Simulation summary

Calculations on Na<sub>6</sub>S<sub>5</sub>O in P3 (uniaxial strain ε = +1% along [1-100]) with WC yield an atomic volume of 21.9 Å^3/atom. With PBE+D3(BJ), we obtain for Mo4Se5Te3 in P3m1 (+3.6% biaxial strain in the (0001) plane) an atomic volume of 22.4 Å^3/atom. With DFT-PBE, we obtain for tetragonal BaTiO3 in P4mm (-1% uniaxial strain along [001]) an atomic volume of 13.4 Å^3/atom. In experiments on unstrained BaTiO3 (P4mm), the volume is 12.85 Å³/atom (diffraction). Calculations on TiZrHf<sub>2</sub>O<sub>8</sub> in P-4m2 with MACE-MPA-0 (machine-learned potential) yield an atomic volume of 11.1 Å^3/atom. With DFT-PBE, we obtain for YLaNa<sub>2</sub>O<sub>4</sub> in C2/m (uniaxial strain ε = -2% along [100]) an atomic volume of 15.2 Å^3/atom. Calculations on HgZnAu<sub>2</sub>Ca<sub>3</sub>Sr<sub>3</sub> in Amm2 (-2.4% biaxial strain parallel to (001)) with DFT-PBEsol yield an atomic volume of 29.3 Å^3/atom. Calculations on Pt<sub>4</sub>GeSi in P-6m2 with DFT-PBEsol yield an atomic volume of 14.9 Å^3/atom. With DFT-PBE, we obtain for TaSbO<sub>5</sub> in Pm an atomic volume of 14.1 Å^3/atom. With DFT-PBEsol, we obtain for lithium nitrate in R-3c, #167 an atomic volume of 9.4 Å^3/atom. With PET-MAD-S 1.6 (machine-learned potential), we obtain for TiTaVSi6 in P2 (+2% uniaxial strain along [010]) an atomic volume of 13.7 Å^3/atom. With DFT-PBE, we obtain for HfTi3O8 in C2/m an atomic volume of 11.2 Å^3/atom. With DFT-PBEsol, we obtain for SnIn<sub>2</sub>AgAu<sub>4</sub> in Pmm2 (uniaxial strain ε = -1.5% along [100]) an atomic volume of 19.8 Å^3/atom. Calculations on CuAgPd<sub>2</sub> in Fm-3m with PET-OMat-S (machine-learned potential) yield an atomic volume of 15.2 Å^3/atom. With rigid-ion Morse (force field), we obtain for SnSi3O8 in C2/m (at 6 GPa) an atomic volume of 9.0 Å^3/atom. With DFT-PBE, we obtain for SnO2 in Pbca an atomic volume of 13.2 Å^3/atom. Experiment gives SnO2 (P42/mnm) a volume of 11.97 Å³/atom (diffraction). Calculations on GaInTe<sub>2</sub> in I4/mcm with DFT-PBE yield an atomic volume of 30.9 Å^3/atom. With CHGNet 0.3.0 (machine-learned potential), we obtain for SnRb<sub>2</sub>F<sub>6</sub> in P-3m1 an atomic volume of 18.5 Å^3/atom. Calculations on wurtzite InN in P6<sub>3</sub>mc with PBEsol+D3(BJ) yield an atomic volume of 15.6 Å^3/atom. Experiment gives InN (P63mc) a volume of 15.39 Å³/atom (diffraction). With PET-OMAD-S (machine-learned potential), we obtain for SnCu<sub>2</sub>Ag in P-6m2 (+1.6% biaxial strain parallel to (0001)) an atomic volume of 17.5 Å^3/atom. Calculations on Co<sub>2</sub>Ru<sub>6</sub>Ho<sub>3</sub>B<sub>6</sub> in Fmmm with DFT-PBE yield an atomic volume of 12.8 Å^3/atom. Calculations on Zn<sub>3</sub>S<sub>2</sub>Se in P3m1 (-3% biaxial strain parallel to (0001)) with Stillinger-Weber (force field) yield an atomic volume of 20.2 Å^3/atom. Calculations on In2GaAlN4 in P3m1, #156 with GFN1-xTB (tight binding) yield an atomic volume of 14.9 Å^3/atom. With DFT-PBE, we obtain for Al<sub>2</sub>Ti<sub>5</sub>C<sub>3</sub> MAX phase (-1% biaxial strain parallel to (0001)) an atomic volume of 13.1 Å^3/atom. With PET-OMat-S (machine-learned potential), we obtain for NaBa3N in P63/mmc an atomic volume of 43.6 Å^3/atom.